Task: estimate the GAM result for RuPt (#123) (+6.75% shear strain between [100] and [001]).
Answer: frequency of the lowest Γ-point optical mode (negative values denote imaginary frequencies) 145.9 cm^-1

Task: estimate the r2SCAN meta-GGA result for AgZnIn (F-43m) (remark: without LO-TO splitting).
Answer: top zone-centre optical mode 151 cm^-1

Q: What does DFT-LDA give for antiperovskite Sr3SnO (Pm-3m) (-1.2% biaxial strain in the (001) plane)?
A: The average volume per atom is 25.1 Å^3/atom.

Q: What does r²SCAN+D3(BJ) give for Al2S3 (C2/m) (-3% biaxial strain in the (001) plane, other dimensions held) (remark: without LO-TO splitting)?
A: The top zone-centre optical mode is 577 cm^-1.

Task: estimate the HSE06 hybrid DFT result for GeSi<sub>11</sub>C<sub>2</sub> (#160) (-1.6% uniaxial strain along [0001]).
Answer: theoretical energy gap 0.00 eV

Q: What does PET-OMat-S (machine-learned potential) give for Be2CdZn3Te6 (P3m1) (+1.5% shear strain between [1-100] and [11-20])?
A: The energy relative to the unstrained structure is 0.430 meV per atom and the shear stress is 0.336 GPa.

Task: estimate the DFT (PBEsol) result for MnZn<sub>2</sub>CoSe<sub>4</sub> (#111) (remark: doubtful).
Answer: near-Fermi-level density of states (DOS, window half-width ≈ 0.2 eV) 0.567 states/eV per atom, spin polarisation near the Fermi level 100 % and largest local magnetic moment (spin contribution) 3.342 μ_B

Q: What does DFT (PBEsol) give for MgCdCa<sub>2</sub>O<sub>4</sub> (#160)?
A: The formation energy from the elements is -2.27 eV per atom.

Task: estimate the HSE06 hybrid DFT result for CaMg<sub>2</sub>Ag<sub>3</sub> (#123).
Answer: average volume per atom 20.9 Å^3/atom

Q: What does r2SCAN meta-GGA give for defect stannite ZnIn<sub>2</sub>Se<sub>4</sub> (#121)?
A: The average electronic part of the relative permittivity is 6.753 and the n<sub>∞</sub> (orientational average) is 2.599.
As measured, ZnIn2Se4 (I-4) has an electronic permittivity of 6.84 (film, nanostructure, transmittance and reflectance).

Task: estimate the DFT (PBEsol) result for FrScSe2 (R-3m) (on the lattice of FrLuSe2).
Answer: frequency of the lowest Γ-point optical mode (negative values denote imaginary frequencies) 46.28 cm^-1, average electronic part of the relative permittivity 6.979, n<sub>∞</sub> (orientational average) 2.642 and optical birefringence (extraordinary minus ordinary) -0.247

Task: estimate the DFT-LDA result for TaAl (#187).
Answer: near-Fermi-level density of states (DOS, window half-width ≈ 0.2 eV) 0.510 states/eV per atom, ⟨v<sub>F</sub>⟩ 5.800 10⁵ m/s, Drude plasma energy ħω_p averaged over directions 5.652 eV, in-plane Drude plasma frequency 6.414 eV, c-axis Drude plasma frequency 3.680 eV and orientationally averaged ρλ figure of merit 10.18 10⁻¹⁶ Ω m²

Q: What does PET-OMAD-S (machine-learned potential) give for CsNa2Bi (Pmmn) (at 3 GPa)?
A: The average volume per atom is 29.2 Å^3/atom.

Task: estimate the DSH+SOC result for BaSrSn<sub>2</sub>N<sub>4</sub> (#82) (+0.5% uniaxial strain along [110]).
Answer: theoretical energy gap 2.67 eV

Q: What does r2SCAN meta-GGA give for LiYAuIn (#216)?
A: The average volume per atom is 19.8 Å^3/atom.

Q: What does r2SCAN meta-GGA give for chalcopyrite BeGeN<sub>2</sub>?
A: The frequency of the lowest Γ-point optical mode (negative values denote imaginary frequencies) is 267.7 cm^-1, the average lattice thermal conductivity at 300 K is 76.66 W m-1 K-1, the lattice thermal conductivity κ<sub>⊥</sub> (normal to c) at 300 K is 72.19 W m-1 K-1, the κ<sub>L</sub>,c(300 K) is 85.60 W m-1 K-1 and the mean κ<sub>lat</sub> of the monoisotopic crystal at T = 300 K is 93.31 W m-1 K-1.